First-principles data

Crystal  Space group  System  Theory  Volume per atom [Å^3/atom]  experiment
ScGa2AlO6 (scandium gallium aluminum oxide)  Cm  -  MACE-MPA-0 (machine-learned potential)  11  -
α-quartz O2Si  -  -  Vashishta (force field)  13  volume = 12.55 Å³/atom (diffraction)
Sc5Al3N8  Pm  -0.8% biaxial strain in the (001) plane  PET-OMat-S (machine-learned potential)  10  -
GaAlO3  Pm-3m  -  DFT (PBE)  10  -